Simulation summary

[r²SCAN] SbSeI (Pnma, No. 62): atomic volume = 33.9 Å³ per atom [observed: volume 31.15 Å³/atom (diffraction)]
[r²SCAN+rVV10] beta-Li3VO4: atomic volume = 10.3 Å³ per atom [observed: volume 10.65 Å³/atom (diffraction)]
[r²SCAN] BaCoMnOSe2 (P2_1/m, No. 11): atomic volume = 23.1 Å³ per atom
[r²SCAN+rVV10] CsHgSb (P-6m2): atomic volume = 39.4 Å³ per atom
[r²SCAN] NiMnCr2O6 (R3): atomic volume = 9.5 Å³ per atom
[r²SCAN+rVV10] scheelite-type NaBiW2O8 (I-4, No. 82): atomic volume = 13.0 Å³ per atom
[r²SCAN] Nb-V-Ir-Al compound Nb2V2IrAl (Cmcm, No. 63): atomic volume = 15.3 Å³ per atom
[r²SCAN+rVV10] BrF2 (P1, No. 1): atomic volume = 17.5 Å³ per atom
[r²SCAN] Y-Co-Ga compound YCoGa5 (P4/mmm, No. 123): atomic volume = 16.9 Å³ per atom
[r²SCAN+rVV10] P4N4Br8 (I-4, No. 82): atomic volume = 25.3 Å³ per atom [observed: P4N4Br8 (Pnma): volume 26.63 Å³/atom (diffraction)]
[r²SCAN] ZrNbSi (P-62m): atomic volume = 18.1 Å³ per atom
[r²SCAN+U] K2FeVBr6 (potassium iron vanadium bromide) (P2_1/c, No. 14): atomic volume = 28.3 Å³ per atom
[r²SCAN+rVV10] CsSrP (cesium strontium phosphide) (P4/nmm, No. 129): atomic volume = 38.1 Å³ per atom
[PBE] NdPtGe (neodymium platinum germanide) (Pnma, No. 62): atomic volume = 21.1 Å³ per atom
[r²SCAN+U] KAg2MoF6 (potassium silver molybdenum fluoride) (R-3, No. 148): atomic volume = 16.4 Å³ per atom
[r²SCAN] TiVAs2 (titanium vanadium arsenide) (P-3m1, No. 164): atomic volume = 17.3 Å³ per atom
[r²SCAN] EuNb2B6 (P6/mmm): atomic volume = 10.2 Å³ per atom
[r²SCAN] La-Rh-Al compound LaRhAl2 (Cmcm, No. 63): atomic volume = 20.7 Å³ per atom
[r²SCAN] LaUTe4 (P4mm): atomic volume = 31.5 Å³ per atom
[r²SCAN+rVV10] CrTeI (I41md): atomic volume = 29.4 Å³ per atom
[PBE] Mg2IrH7 (magnesium iridium hydride) (Fm-3m, No. 225): atomic volume = 7.4 Å³ per atom
[r²SCAN] Sr2PO3F3 (P-1, No. 2): atomic volume = 14.2 Å³ per atom
[r²SCAN+D4] P2NCl7 (R-3, No. 148): atomic volume = 25.9 Å³ per atom
[r²SCAN+D4] C2H4O3Se (P-1): atomic volume = 10.2 Å³ per atom
[r²SCAN+U] AlV5O10 (P-1): atomic volume = 10.0 Å³ per atom
[r²SCAN] Cu5HgS4 (copper mercury sulfide) (C2, No. 5), spin-unpolarized: atomic volume = 17.4 Å³ per atom
[r²SCAN+rVV10] SrAg4Sb2 (strontium silver antimonide) (R-3m, No. 166): atomic volume = 23.0 Å³ per atom [observed: volume 23.19 Å³/atom (295 K, diffraction)]
[r²SCAN] Li2CrHO2 (Immm, No. 71): atomic volume = 8.2 Å³ per atom
[PBE] V5Co2B12 (vanadium cobalt boride) (Immm, No. 71): atomic volume = 7.8 Å³ per atom
[r²SCAN+U] LiCrO3 (Pnma): atomic volume = 8.6 Å³ per atom
[r²SCAN] SrNi2AcO6 (Fm-3m): atomic volume = 11.3 Å³ per atom
[r²SCAN] Rb3Ag3F13 (rubidium silver fluoride) (P1, No. 1): atomic volume = 17.9 Å³ per atom